Calculated properties

Task: estimate the GGA-PBEsol result for monoclinic LaY<sub>2</sub>Co<sub>4</sub>Ga<sub>2</sub> [C2/m] (uniaxial strain ∥ [001]: +2.25%).
Answer: volume 17.5 A^3/atom

Task: estimate the vdW-DF result for imiterite Ag<sub>2</sub>HgS<sub>2</sub>.
Answer: volume 22.9 A^3/atom
Experiment gives Ag2HgS2 (P21/c) a volume of 20.34 Å³/atom (diffraction).

Task: estimate the PET-OMAD-S (machine-learned potential) result for HfSiO4 [I41/amd] (+1.5% uniaxial strain along [110]).
Answer: volume 10.8 A^3/atom
As measured, unstrained HfSiO4 (I41/amd) has a volume of 10.73 Å³/atom (diffraction).

Q: What does r²SCAN give for hexagonal Sn<sub>6</sub>CuTeSe [P-6]?
A: The volume is 26.4 A^3/atom.

Q: What does HSE give for hexagonal Ca<sub>3</sub>Ta<sub>2</sub>O<sub>3</sub>S<sub>4</sub> [P6<sub>3</sub>]?
A: The volume is 18.7 A^3/atom.

Task: estimate the SevenNet-l3i5 (machine-learned potential) result for rhombohedral Nb<sub>2</sub>TiTa<sub>2</sub>C<sub>5</sub> [R3m].
Answer: volume 11.1 A^3/atom

Task: estimate the HSE result for CdIn4P4S [R3m] (-1% biaxial strain in the (0001) plane).
Answer: volume 25.3 A^3/atom

Task: estimate the HSE result for tetragonal Ti<sub>3</sub>Ir [P4/mmm].
Answer: volume 15.4 A^3/atom
When Ti3Ir (Pm-3n) is measured, the volume is 15.71 Å³/atom (diffraction).

Q: What does rVV10 give for monoclinic C<sub>10</sub>H<sub>12</sub>N<sub>2</sub> [Cc] (external pressure of 2 GPa) (remark: doubtful: the cell isn't fully relaxed)?
A: The volume is 7.9 A^3/atom.
In the lab, C10H12N2 (Cc) at ambient pressure shows a volume of 8.86 Å³/atom (100 K, diffraction).

Task: estimate the GGA-PBEsol result for rhombohedral InGa<sub>6</sub>As<sub>7</sub> [R3m].
Answer: volume 23.5 A^3/atom

Q: What does PET-OMat-S+D3(BJ) (machine-learned potential) give for orthorhombic chlorine azide [Cmc2<sub>1</sub>] (external pressure of 4 GPa)?
A: The volume is 13.9 A^3/atom.

Q: What does rigid-ion Morse (force field) give for orthorhombic SnSi<sub>2</sub>O<sub>6</sub> [C222] ((001) biaxial strain, ε = +1.2%)?
A: The volume is 16.9 A^3/atom.

Task: estimate the r2SCAN+rVV10+SOC result for hexagonal SrAl<sub>6</sub>Zn<sub>4</sub> [P-6m2].
Answer: volume 17.7 A^3/atom

Q: What does GGA-PBEsol give for Cs4Li3AgTi2Te8 [C2] (-2% biaxial strain in the (001) plane)?
A: The volume is 34.2 A^3/atom.

Q: What does GGA-PBEsol give for TlNa4Cl5 [Immm]?
A: The volume is 24.3 A^3/atom.

Q: What does GGA-PBEsol give for monoclinic La<sub>2</sub>Cu<sub>2</sub>Au<sub>3</sub> [C2/m] (external pressure of 3 GPa)?
A: The volume is 19.6 A^3/atom.